Q: What does PBE+U give for FeNi2As2O9 (P1)?
A: The largest spin moment on one atom is 4.240 μB.

Q: What does PBEsol+U give for monoclinic NiWO4?
A: The electron effective mass is 1.17 m_e.

Task: estimate the PET-OMat-S (machine-learned potential) result for CoNi2Cu (C2/m) (remark: without LO-TO splitting).
Answer: highest zone-center phonon 290 cm-1

Q: What does MACE-MPA-0 (machine-learned potential) give for Sr2ZrTiO6 (Amm2) (remark: without LO-TO splitting)?
A: The highest zone-center phonon is 769 cm-1.

Q: What does MACE-MPA-0 (machine-learned potential) give for Rb2SnCl6 (P4/mnc)?
A: The volume is 31.8 Å³/atom.
As measured, Rb2SnCl6 (Fm-3m) has a volume of 28.94 Å³/atom (diffraction).

Task: estimate the WC result for Mg3Cd4HgSe8 (Pm) (-2% biaxial strain in the (010) plane).
Answer: calculated smallest direct gap 0.793 eV

Q: What does PET-OMat-S (machine-learned potential) give for Cu2Hg2N (P4/mmm)?
A: The elastic constant C11 is 174.9 GPa, the elastic constant C12 is 112.6 GPa, the elastic constant C13 is 29.46 GPa, the elastic constant C33 is 37.13 GPa and the elastic constant C44 is -0.68 GPa.

Task: estimate the MACE-MPA-0 (machine-learned potential) result for PbSi3Ge4 (P3m1).
Answer: volume 24.1 Å³/atom

Task: estimate the DFT (PBEsol) result for CaPbTi2O6 (Imm2) (remark: doubtful).
Answer: electron effective mass 0.85 m_e

Q: What does DFT-LDA give for ZrNiSn half-Heusler (+2% biaxial strain in the (001) plane)?
A: The volume is 18.6 Å³/atom.
Experimentally, unstrained ZrNiSn (F-43m) has a volume of 18.91 Å³/atom (diffraction).

Q: What does r2SCAN+D3(BJ) give for S (P3_221)?
A: The hole mass (harmonic mean over directions) is 1.445 m_e.

Q: What does rVV10 give for CdSn5Se6 (Cmm2)?
A: The lattice constant a is 7.594 Å, the lattice constant b is 22.29 Å, the lattice constant c is 4.097 Å, the density is 5.650 g/cm³, the mean distance to the nearest neighbour is 2.899 Å and the shortest distance from Cd to its first shell of neighbours is 2.733 Å.

Task: estimate the PBE+D3(BJ) result for ZrSSe (P3m1) (-1.2% uniaxial strain along [11-20]).
Answer: lattice constant a 3.682 Å, lattice constant c 5.896 Å, density 4.887 g/cm³, mean distance to the nearest neighbour 2.592 Å, shortest distance from Zr to its first shell of neighbours 2.546 Å and longest distance from Zr to its first shell of neighbours 2.696 Å

Q: What does DFT (PBEsol) give for Ba2SrZr3O9 (P4/mmm) (on the lattice of Ba2SrTi3O9)?
A: The calculated smallest direct gap is 3.302 eV.

Q: What does DFT (PBE) give for TaVN2 (P-6m2) (+1.2% biaxial strain in the (10-10) plane)?
A: The calculated band gap is 0.00 eV.

Task: estimate the r2SCAN meta-GGA result for ScCu2GaO4 (C2/m) (remark: doubtful: it includes the strain energy of another functional's geometry).
Answer: formation energy -2.04 eV/atom